Computed values

We ran DFT-PBEsol on LiNi<sub>2</sub>IO<sub>6</sub> [#146] and found that its volume is 10.3 Å³ per atom.
When CoPd<sub>5</sub> [#189] is calculated with DFT-HSE06 (remark: doubtful: the run may have ended in a false, metastable or unconverged electronic or spin state), the volume is 14.7 Å³ per atom.
When Zn<sub>5</sub>S<sub>2</sub>Se<sub>3</sub> [#44] (-1.2% uniaxial strain along [010]) is calculated with Stillinger-Weber (force field), the volume is 21.6 Å³ per atom.
As measured, BP (F-43m) has a volume of 11.77 Å³/atom (diffraction). We ran DFT (LDA) on boron phosphide [#187] and found that its volume is 15.5 Å³ per atom.